Calculated properties

Mg2Zn3O5 in I-4m2
functional: PBE
unit-cell parameter a: 3.283 Å
lattice parameter c: 22.82 Å
density: 4.386 g/cm³
mean nearest-neighbour distance: 1.994 Å
d_min(Mg–first shell): 1.984 Å
maximum first-shell bond length around magnesium: 1.985 Å

Mn2SSe in P3m1
functional: PBEsol
remark: not the ground state; doubtful
formation enthalpy: -0.26 eV atom⁻¹

rock salt HfC in Fm-3m, -1% biaxial strain in the (001) plane
functional: PET-OMat-S (machine-learned potential)
elastic strain energy: 4.393 meV per atom
average in-plane stress (tensile positive): -5.750 GPa

Ge3SiO8 in C2/m
functional: GLLB-SC
average electron effective mass: 0.34 m₀

LiBiGe₂O₆ in P4/mmm, at 9 GPa
functional: PBE
volume: 10.4 Å³/atom

In₂GaP₂Sb in P3m1
functional: PBE
calculated VBM–CBM gap: 0.00 eV

monoclinic ZrO2 in P21/c
functional: LDA
volume: 11.2 Å³/atom
experiment: volume 11.70 Å³/atom (diffraction)

SiO2 in P1
functional: Tersoff (force field)
volume: 18.6 Å³/atom
experiment: volume 14.74 Å³/atom (diffraction)

Li₂MgTa₂O₇ in I4/mmm
functional: HSE06@PBE
calculated VBM–CBM gap: 4.03 eV

WMo₃S₄Te₄ in P3m1, -1.5% uniaxial strain along [11-20]
functional: rev-vdW-DF2
volume: 21.3 Å³/atom

In2AlP2As in P3m1
functional: PET-OMAD-S (machine-learned potential)
lowest zone-center optical phonon frequency (negative if imaginary): 41.02 1/cm

Pb₄SeTe₃ in R-3m
functional: PET-MAD-S 1.6 (machine-learned potential)
volume: 33.7 Å³/atom

rock salt GeC in Fm-3m
functional: LDA
K0: 200 GPa

BaSrCrBiSe6 in F-43m
functional: PBEsol
magnetic moment per atom: 0.24 μB/atom

Co₃NiB₂ in Fmm2
functional: PBE
electronic DOS in a window of about ±0.2 eV centered on the Fermi energy: 1.204 states/eV per atom
electron spin polarization in an energy window around EF: -52.89 %
maximum atom-resolved spin moment: 0.878 μ_B

dolomite-type BaB₂TiO₆, +2% uniaxial strain along [0001]
functional: PBEsol
elastic strain energy: 0.608 meV per atom
stress along the uniaxial loading direction (positive for tension): 1.086 GPa